At the r²SCAN level, CsBi2F7 (Cmmm) (under an applied pressure of 2.5 GPa) shows a volume per atom of 18.8 Å³ per atom.
At the r²SCAN+D3(BJ)-ATM level, Y6Zn3AlGa2 (Immm) (ε_[001] = +1.2%, uniaxial) shows an average DOS within approximately ±0.4 eV of the Fermi level of 0.560 states/eV per atom, a total energy per atom referenced to zero strain of 1.140 meV/atom and an applied uniaxial stress (σ > 0 for tension) of 1.371 GPa.
At the PBE0-1/3 level, Ba6Te2S3Se (C2) shows a calculated band gap of 3.70 eV.
According to r²SCAN, Sr2Mg2Pd2SnGe3 (C2) has an average DOS within approximately ±0.4 eV of the Fermi level of 0.377 states/eV per atom, a max. Γ phonon freq. (computed cell) of 284.6 cm^-1 and an alloy formation enthalpy from the I-4m2 parent compounds SrMgPdGe2 and SrMgPdSn2 of 5.223 meV/atom.
According to PET-OMat-S (machine-learned potential), MgBeSn2P2As2 (P1) (+3% isotropic strain within the (001) plane) (remark: without LO-TO splitting) has an ω_max(Γ) of 488 cm^-1.
According to GW (G0W0@r²SCAN), Ag2CdSnSTe3 (Cm) has a calculated band gap of 0.49 eV.
According to vdW-DF3-opt2, Na2CsNbO4 (I-42m) (-1% isotropic strain within the (001) plane) has a total energy per atom referenced to zero strain of 1.095 meV/atom and a mean in-plane stress σ_∥ (positive = tensile) of -0.929 GPa.
At the Hartree-Fock level, gamma-Ni2SiO4 (-0.8% isotropic strain within the (110) plane) (remark: without LO-TO splitting) shows an ω_max(Γ) of 917 cm^-1. When unstrained Ni2SiO4 (Fd-3m) is measured, the highest zone-centre phonon is 848 cm⁻¹ (Raman).
At the rev-vdW-DF2 level, NbTi2Mo (Fm-3m) shows an average DOS within approximately ±0.2 eV of the Fermi level of 1.855 states/eV per atom, a mean Fermi velocity ⟨v_F⟩ of 3.900 10⁵ m/s, an isotropic shear modulus μ (Hill approximation) of 8.19 GPa, a modulus of elasticity (Hill average) of 24.15 GPa, a second-order elastic constant C11 of 200.9 GPa and a second-order elastic constant C12 of 141.6 GPa.
At the PET-OMAD-S (machine-learned potential) level, Sc2InAlC (P4/mmm) shows an isotropic shear modulus μ (Hill approximation) of 76.23 GPa, a modulus of elasticity (Hill average) of 184.3 GPa, a second-order elastic constant C11 of 222.7 GPa, a second-order elastic constant C12 of 23.40 GPa, a second-order elastic constant C13 of 66.87 GPa and a second-order elastic constant C33 of 189.6 GPa.
At the AM05 level, HfZr2 (P6/mmm) (-1% isotropic strain within the (0001) plane) shows a calculated band gap of 0.00 eV. In experiments on unstrained HfZr2 (phase not stated), the band gap is 0 eV (a metal, no gap).
According to rSCAN, HfZn2Sb (I-4m2) has a volume per atom of 18.2 Å³ per atom.
According to GGA-PBEsol, HfNiCuAl (F-43m) has a volume per atom of 14.0 Å³ per atom.
According to r²SCAN, Ag2CoBr4 (I-42m) has a volume per atom of 30.7 Å³ per atom.
At the SCAN+rVV10 level, M-fergusonite LuNbO4 shows an E_f of -3.54 eV atom⁻¹.
At the rev-vdW-DF2 level, IrBiS (Pca2_1) (remark: doubtful: it includes the strain energy of another functional's geometry) shows an E_f of -0.22 eV atom⁻¹.
According to GW (G0W0@r²SCAN), perovskite KZnF3 (Pm-3m) (-1.5% biaxial strain in the (001) plane) has a calculated minimum direct band gap of 9.783 eV.
At the r²SCAN0 level, ordered Cd0.4Zn0.6Se (I-4m2) shows a calculated minimum direct band gap of 2.849 eV.
At the MS-B86bl level, MgZn2O3 (I4/mmm) (-0.8% biaxial strain in the (001) plane) shows a total energy per atom referenced to zero strain of 0.522 meV/atom and a mean in-plane stress σ_∥ (positive = tensile) of -1.921 GPa.
According to GGA-PBEsol, KCuO (I4/mmm) (+1.5% biaxial strain in the (001) plane) (remark: without LO-TO splitting) has an ω_max(Γ) of 594 cm^-1.
At the SevenNet-l3i5 (machine-learned potential) level, LuAl (Pm-3m) (ε_[001] = +1.6%, uniaxial) (remark: without LO-TO splitting) shows an ω_max(Γ) of 240 cm^-1.
At the HSE06 level, MgCu2O3 (Pmmn) shows a volume per atom of 10.1 Å³ per atom. When it is measured, the volume is 9.94 Å³/atom (diffraction).
According to PET-OMat-S (machine-learned potential), TiWCu (P4/nmm) (remark: without LO-TO splitting) has an ω_max(Γ) of 280 cm^-1.
According to PET-OMat-S+D3(BJ) (machine-learned potential), BeZnSeTe (Pmm2) (+1.5% uniaxial strain along [001], other dimensions held) has a total energy per atom referenced to zero strain of 1.429 meV/atom and an applied uniaxial stress (σ > 0 for tension) of 1.365 GPa.
According to r²SCAN, MoAs2 (C2/m) (under an applied pressure of 20 GPa) has a volume per atom of 15.3 Å³ per atom. In the lab, MoAs2 (C2) at ambient pressure shows a volume of 16.77 Å³/atom (diffraction).
At the MS-B86bl level, AgAlSiSe4 (I-4) (ε_[001] = +2%, uniaxial) shows a calculated minimum direct band gap of 2.486 eV.
According to rVV10, B4P3N (Imm2) has a volume per atom of 14.9 Å³ per atom.
At the PET-OMat-S (machine-learned potential) level, MoSn3S6Se2 (C2/m) shows a compression modulus of 32 GPa.
At the GGA-PBEsol level, Tb2B (R-3m) shows a density of 7.815 g/cc, a nearest-neighbor distance averaged over all atoms of 2.535 angstrom, a lattice constant a of 3.674 angstrom, a c-axis lattice parameter of 17.92 angstrom and an average nearest-neighbor distance at the 3-coordinate Tb site of 2.535 angstrom.
At the HSE06 level, CsTlIn2I4 (P2/m) shows a calculated band gap of 2.66 eV.
At the RS-DDH level, chalcopyrite BeSiN2 shows a calculated minimum direct band gap of 5.364 eV.
At the r²SCAN level, Ba2RuAlO6 (Fm-3m) (+3% shear deformation between [110] and [001]) (remark: not the ground state) shows a min. optical phonon freq. at Γ (imag. as negative) of 136.1 cm^-1.